Computed values

formula & symmetry & case & method & remark & result & experimental value \\
\hline
ZnTe & - & -1% equibiaxial strain in (001) & mBEEF & - & mean atomic volume 29 Å³ per atom & unstrained ZnTe (F-43m): volume = 28.22 Å³/atom (diffraction) \\
Ba2Sr2AsSbI2 & P2/m & - & HSE06 & - & ρ 4.476 g cm⁻³; mean nearest-neighbour distance 3.323 Å; a-axis lattice constant 8.410 Å; unit cell dimension b 4.850 Å; c 8.622 Å; β (conventional cell) 108.2 degrees & - \\
FeSi2 & P4/mmm & - & LAK & - & mean atomic volume 12 Å³ per atom & volume = 12.47 Å³/atom (diffraction) \\
Ca4PbTe5 & I4/mmm & at 2 GPa & r²SCAN & without LO-TO splitting & highest-frequency Γ mode without LO–TO splitting 198 1/cm & - \\
Pb$_{6}$CdSTe$_{6}$ & R3m & - & r²SCAN & - & calculated lowest direct bandgap 0.939 eV & - \\
ThNF & R$\bar{3}$m & +2.25% equibiaxial strain in (0001), other strain components zero & HSE06 & - & calculated lowest direct bandgap 3.297 eV; elastic strain energy 16.57 meV per atom; half-trace of the in-plane stress tensor (compression negative) 7.111 GPa & unstrained ThNF (R-3m): band gap = 3.0 eV (approximate experimental value) \\
Ba$_{2}$Ag$_{3}$In & Cm & - & PET-OMat-S (machine-learned potential) & without LO-TO splitting & highest-frequency Γ mode without LO–TO splitting 117 1/cm & - \\
Pt$_{3}$Au$_{2}$ & P$\bar{3}$m1 & +2% equibiaxial strain in (11$\bar{2}$0) & LDA (VWN) & - & density of states within about 0.2 eV of the Fermi energy 0.964 states/eV per atom & - \\
TiZnAl & P$\bar{6}$m2 & - & optPBE-vdW & - & density of states within about 0.2 eV of the Fermi energy 0.491 states/eV per atom; avg. Fermi velocity v$_{F}$ 3.322 10⁵ m/s; Drude plasma energy ħω_p averaged over directions 3.141 eV; ab-plane unscreened plasma frequency 1.985 eV; unscreened plasma frequency along c 4.661 eV; direction-averaged ρλ 18.89 10⁻¹⁶ Ω m² & - \\
MnFeSn2 & Fm-3m & - & GGA-PBEsol & - & bulk modulus B 104 GPa & - \\
Ca$_{2}$Pb$_{3}$O$_{8}$ & C2/m & pressurized to 15 GPa & r²SCAN & - & static dielectric constant 10 & - \\
LaZrAg2Sb2 & P-3m1 & - & HSE06 & - & density of states within about 0.2 eV of the Fermi energy 0.386 states/eV per atom & - \\